DFT results

| formula | symmetry | case | method | result | lab value |
|---|---|---|---|---|---|
| α-quartz SiO2 | P3121 | +1.5% biaxial strain in the (0001) plane | GGA-PBEsol | lattice constant a 5.033 Å; lattice constant c 5.443 Å; density 2.507 g/cm³; mean distance to the nearest neighbour 1.621 Å; shortest distance from O to its first shell of neighbours 1.621 Å; longest distance from O to its first shell of neighbours 1.624 Å | unstrained SiO2 (P3221): a = 4.912, c = 5.404 Å (diffraction); unstrained SiO2 (β-quartz (low-temperature, trigonal), P3121): density 2.65 g/cm³ (298 K) |
| full-Heusler LiIrGa2 | - | at p = 6 GPa | GGA-PBEsol | lattice constant a 5.939 Å; density 10.74 g/cm³; mean distance to the nearest neighbour 2.572 Å; shortest distance from Ga to its first shell of neighbours 2.572 Å; longest distance from Ga to its first shell of neighbours 2.572 Å; change in volume -3.804 % | LiIrGa2 (Fm-3m) at ambient pressure: a = 6.032 Å (295 K, powder X-ray diffraction) |
| hexagonal close-packed rhenium | - | - | GGA-PBEsol | lattice constant a 2.751 Å; lattice constant c 4.442 Å; density 21.24 g/cm³; mean distance to the nearest neighbour 2.730 Å | a = 2.76, c = 4.458 Å (293 K), density 21.04 g/cm³ (hexagonal close-packed) |
| NiCuAl | P3m1, #156 | - | GGA-PBEsol | lattice constant a 2.646 Å; lattice constant c 5.953 Å; density 6.865 g/cm³; mean distance to the nearest neighbour 2.457 Å | - |
| rock salt zinc monoxide | Fm-3m, #225 | at p = 12 GPa | GGA-PBEsol | lattice constant a 4.195 Å; density 7.324 g/cm³; mean distance to the nearest neighbour 2.097 Å; shortest distance from O to its first shell of neighbours 2.097 Å; longest distance from O to its first shell of neighbours 2.097 Å; change in volume -5.469 % | ZnO (NaCl type, Fm-3m) at ambient pressure: a = 4.28 Å; ZnO (rock salt, Fm-3m) at ambient pressure: density 6.91 g/cm³ |
| metallic silver | - | - | GGA-PBEsol | lattice constant a 4.051 Å; density 10.78 g/cm³; mean distance to the nearest neighbour 2.864 Å | a = 4.061 Å (fcc), density 10.492 g/cm³ (293 K, annealed) |
| TiMoAlC | P63mc | - | GGA-PBEsol | lattice constant a 3.003 Å; lattice constant c 13.50 Å; density 5.758 g/cm³; mean distance to the nearest neighbour 2.258 Å | - |
| L10 AuCu | P4/mmm, #123 | under biaxial strain of +1% in the (001) plane | GGA-PBEsol | lattice constant a 2.869 Å; lattice constant c 3.466 Å; density 15.16 g/cm³; mean distance to the nearest neighbour 2.668 Å; shortest distance from Au to its first shell of neighbours 2.668 Å; longest distance from Au to its first shell of neighbours 2.869 Å | unstrained AuCu (tetra-auricupride, P4/mmm): density 15.03 g/cm³; unstrained AuCu (P4/mmm): a = 2.8, c = 3.67 Å (diffraction) |
| B2 TiRu | Pm-3m, #221 | - | GGA-PBEsol | lattice constant a 3.046 Å; density 8.754 g/cm³; mean distance to the nearest neighbour 2.638 Å; mean distance from Ti to its 8 nearest neighbours 2.638 Å | a = 3.06 Å |
| iridium | - | at p = 2.5 GPa | GGA-PBEsol | lattice constant a 3.822 Å; density 22.87 g/cm³; mean distance to the nearest neighbour 2.703 Å; shortest distance from Ir to its first shell of neighbours 2.703 Å; longest distance from Ir to its first shell of neighbours 2.703 Å; change in volume -0.633 % | Ir (Fm-3m) at ambient pressure: a = 3.83 Å; Ir (native iridium, Fm-3m) at ambient pressure: density 22.65 g/cm³ |
| ordered Sc0.5In0.5N | R-3m, #166 | under biaxial strain of +2.4% in the (10-10) plane | GGA-PBEsol | lattice constant a 3.237 Å; lattice constant c 15.93 Å; density 6.357 g/cm³; mean distance to the nearest neighbour 2.244 Å; shortest distance from N to its first shell of neighbours 2.227 Å; longest distance from N to its first shell of neighbours 2.376 Å | - |
| TiSiC2 | P3m1, #156 | - | GGA-PBEsol | lattice constant a 3.241 Å; lattice constant c 5.056 Å; density 3.609 g/cm³; mean distance to the nearest neighbour 1.913 Å | - |
| HfSiC2 | R3m, #160 | under biaxial strain of -1.2% in the (0001) plane | r2SCAN meta-GGA | lattice constant a 3.260 Å; lattice constant c 16.78 Å; density 7.442 g/cm³; mean distance to the nearest neighbour 1.958 Å; shortest distance from Hf to its first shell of neighbours 2.087 Å; longest distance from Hf to its first shell of neighbours 2.219 Å | - |
| rubidium azide | P4/mmm, #123 | - | r2SCAN meta-GGA | lattice constant a 3.739 Å; lattice constant c 5.572 Å; density 2.717 g/cm³; mean distance to the nearest neighbour 1.660 Å; shortest distance from Rb to its first shell of neighbours 3.093 Å; longest distance from Rb to its first shell of neighbours 3.093 Å | RbN3 (I4/mcm): density 2.788 g/cm³ (293 K) |
| antifluorite Mg2Sn | Fm-3m | at 1 GPa | GGA-PBEsol | lattice constant a 6.693 Å; density 3.707 g/cm³; mean distance to the nearest neighbour 2.898 Å; shortest distance from Mg to its first shell of neighbours 2.898 Å; longest distance from Mg to its first shell of neighbours 2.898 Å; change in volume -2.163 % | Mg2Sn (Fm-3m) at ambient pressure: a = 6.762 Å (300 K), density 3.53 g/cm³ (298 K) |
| cadmium(II) telluride | - | at p = 1.5 GPa | GGA-PBEsol | lattice constant a 6.421 Å; density 6.022 g/cm³; mean distance to the nearest neighbour 2.780 Å; shortest distance from Cd to its first shell of neighbours 2.780 Å; longest distance from Cd to its first shell of neighbours 2.780 Å; change in volume -3.262 % | CdTe (F-43m) at ambient pressure: density 5.849 g/cm³; CdTe (sphalerite, F-43m) at ambient pressure: a = 6.477 Å (298 K) |
| rock salt strontium monosulfide | Fm-3m, #225 | - | GGA-PBEsol | lattice constant a 5.978 Å; density 3.722 g/cm³; mean distance to the nearest neighbour 2.989 Å; mean distance from S to its 6 nearest neighbours 2.989 Å | a = 6.02 Å (cubic), density 3.7 g/cm³ (NaCl type) |
| half-Heusler ScNiSb | F-43m | +0.5% biaxial strain in the (111) plane | GGA-PBEsol | lattice constant a 6.049 Å; density 6.763 g/cm³; mean distance to the nearest neighbour 2.608 Å; shortest distance from Sc to its first shell of neighbours 2.607 Å; longest distance from Sc to its first shell of neighbours 2.624 Å; strain normal to the (111) plane -0.324 % | unstrained ScNiSb (MgAgAs type (half-Heusler), F-43m): a = 6.065 Å |
| hcp lanthanum metal | - | - | r2SCAN meta-GGA | lattice constant a 3.818 Å; lattice constant c 6.009 Å; density 6.083 g/cm³; mean distance to the nearest neighbour 3.726 Å; shortest distance from La to its first shell of neighbours 3.726 Å; longest distance from La to its first shell of neighbours 3.818 Å | La (dhcp, P63/mmc): density 6.146 g/cm³ (297 K) |
| fluorite-type platinum dialuminide | - | - | GGA-PBEsol | lattice constant a 5.892 Å; density 8.089 g/cm³; mean distance to the nearest neighbour 2.551 Å | a = 5.922 Å (cubic), density 7.963 g/cm³ (X-ray) |
| cadmium thioindate | Fd-3m, #227 | - | GGA-PBEsol | lattice constant a 10.86 Å; density 4.883 g/cm³; mean distance to the nearest neighbour 2.552 Å | a = 10.854 Å (powder X-ray diffraction), density 4.934 g/cm³ (spinel, calculated from X-ray cell) |
| hexagonal InGaO3 | P63/mmc | - | GGA-PBEsol | lattice constant a 3.329 Å; lattice constant c 12.06 Å; density 6.672 g/cm³; mean distance to the nearest neighbour 1.992 Å; shortest distance from O to its first shell of neighbours 1.922 Å; longest distance from O to its first shell of neighbours 2.192 Å | a = 3.31, c = 12.039 Å (diffraction) |
| GaAl2NP2 | P3m1, #156 | under biaxial strain of -0.75% in the (0001) plane | r2SCAN meta-GGA | lattice constant a 3.579 Å; lattice constant c 9.039 Å; density 3.305 g/cm³; mean distance to the nearest neighbour 2.147 Å; shortest distance from P to its first shell of neighbours 2.269 Å; longest distance from P to its first shell of neighbours 2.353 Å | - |
| ditantalum silicide | I4/mcm, #140 | at p = 4 GPa | GGA-PBEsol | lattice constant a 6.104 Å; lattice constant c 5.009 Å; density 13.88 g/cm³; mean distance to the nearest neighbour 2.572 Å; shortest distance from Ta to its first shell of neighbours 2.606 Å; longest distance from Ta to its first shell of neighbours 3.232 Å | Ta2Si (C16, I4/mcm) at ambient pressure: a = 6.142, c = 5.029 Å, density 13.5 g/cm³ |